crystal	symmetry	case	method	remark	result	lab value
Mn3Ir4Ga	Pmmm	-0.8% biaxial strain in the (001) plane	DFT-r2SCAN	-	net magnetization 1.31 μ_B/atom	-
Y$_2$Pt$_6$Al	C2/m	-1.5% biaxial strain in the (001) plane	DFT-r2SCAN	-	lattice constant a 9.456 Å; cell length b 5.496 Å; unit cell dimension c 6.326 Å; D$_{calc}$ 14.31 g/cm³; mean nearest-neighbour (NN) spacing 2.583 Å; shortest center-to-vertex distance in the Y coordination polyhedron 2.938 Å	-
K$_2$CuC$_2$O$_6$	Fdd2	at 6 GPa	DFT-r2SCAN	-	atomic volume 12.2 Å³/atom	K2CuC2O6 (Fdd2) at ambient pressure: volume = 14.11 Å³/atom (diffraction)
PdLi8	I4/mmm	-	SG4	-	enthalpy of formation -0.09 eV/atom	-
ZrS$_2$I$_2$	P$\bar{1}$	-	ωB97X	-	theoretical E$_g$ (direct) 6.832 eV	-
Sn$_8$Pb	I4/mmm	-	DFT (LDA)	doubtful	average DOS within approximately ±0.2 eV of the Fermi level 0.502 states/eV per atom	-
HfTaCr$_2$C$_4$	R$\bar{3}$m	-	HLE17	-	average DOS within approximately ±0.2 eV of the Fermi level 0.327 states/eV per atom; spin polarisation near the Fermi level 54.35 %; largest single-site spin moment (m$_{max}$) 2.697 Bohr magnetons	-
C$_{14}$H$_{10}$N$_2$	P2$_1$/c	at 2 GPa	r²SCAN+D3(BJ)	-	theoretical E$_g$ 2.61 eV	-
PbMg3SrN4	Cm	uniaxial [001] strain of -3%	DFT-r2SCAN	-	longest center-to-vertex distance in the N coordination polyhedron 2.258 Å; mean ε$_{trans}$ 0.625 %	-
LiZn$_2$ScO$_4$	I$\bar{4}$2m	-	MACE-MPA-0 (machine-learned potential)	-	atomic volume 12.4 Å³/atom	-
Mn$_6$Fe$_3$Co$_2$Ni	Cm	-	DFT-PBEsol	-	atomic volume 10.1 Å³/atom	-
Pb$_2$Cd$_2$SeTe$_3$	Pmm2	-	DFT-r2SCAN	-	lattice constant a 4.384 Å; cell length b 6.276 Å; unit cell dimension c 8.769 Å; D$_{calc}$ 7.577 g/cm³; mean nearest-neighbour (NN) spacing 3.019 Å	-